* NaBrCl2 [R-3m]: RPA@r2SCAN (remark: doubtful: it includes the strain energy of another functional's geometry) ΔH_f -0.94 eV atom⁻¹
* NaGaGeSe₄ [I4̄]: SCAN ΔH_f -0.67 eV atom⁻¹
* Ba2Ga [I4/mmm]: GGA-PBEsol ΔH_f -0.29 eV atom⁻¹
* strontium calcium gallium arsenide Sr₅CaGa₄As₈ [C2]: r2SCAN+D3(BJ) ΔH_f -1.08 eV atom⁻¹
* InGaAlSbP₄ [Pm]: LDA ΔH_f -0.13 eV atom⁻¹
* titanium vanadium silicide Ti₂VSi₆ [C222]: OFR2 (remark: doubtful: it includes the strain energy of another functional's geometry) ΔH_f -0.48 eV atom⁻¹
* TiRuAl2 [Fm-3m]: r2SCAN+D3(BJ)-ATM ΔH_f -0.51 eV atom⁻¹
* corundum-type vanadium sesquioxide: LDA (remark: doubtful: it includes the strain energy of another functional's geometry) ΔH_f -2.60 eV atom⁻¹ [expt.: formation enthalpy = -1219 kJ/mol (298 K, Kubaschewski thermochemical tables)]
* potassium lithium antimonide KLi₂Sb [Fm3̄m]: HSE ΔH_f -0.58 eV atom⁻¹
* tin beryllium selenide SnBeSe₂ [P6₃mc]: rVV10 ΔH_f -0.46 eV atom⁻¹
* Sr2Si3Al5 [P-4m2]: PET-MAD-S 1.6 (machine-learned potential) ΔH_f -0.22 eV atom⁻¹
* TaMoPtNi [Pmmm]: HSE ΔH_f -0.32 eV atom⁻¹
* MgLaPd2 [R-3m]: LDA ΔH_f -0.72 eV atom⁻¹
* gold calcium bismuth antimonide Au₄Ca₄BiSb₃ [P4̄3m]: vdW-DF-cx ΔH_f -0.77 eV atom⁻¹
* lead mercury selenide PbHgSe₂ [R3m]: LDA ΔH_f -0.15 eV atom⁻¹
* lithium gallium carbide LiGaC [F4̄3m]: SCAN ΔH_f 0.10 eV atom⁻¹
* Mg6LaHf [P4/mmm]: r²SCAN ΔH_f 0.04 eV atom⁻¹
* LiNO3 [R-3c]: GGA-PBEsol ΔH_f -1.09 eV atom⁻¹ [expt.: formation enthalpy = -482.3 kJ/mol (trigonal, 298 K)]
* intermetallic Rh₂PtCu₃ [Amm2]: SOGGA11 ΔH_f 0.02 eV atom⁻¹
* MgGeAs2 [I-42d]: HSE ΔH_f -0.36 eV atom⁻¹
* intermetallic Ti₃Al₂ [R3̄m]: HSE (remark: doubtful: it includes the strain energy of another functional's geometry) ΔH_f -0.39 eV atom⁻¹
* CaBi₂S₂O₂ [Cm]: SevenNet-0 (machine-learned potential) ΔH_f -1.20 eV atom⁻¹
* lithium lanthanum bismuth selenide Li₂LaBiSe₄ [P2/m]: GGA-PBEsol ΔH_f -1.21 eV atom⁻¹
* Li₃Ga₃SSe₅ [Cm]: rVV10 ΔH_f -0.68 eV atom⁻¹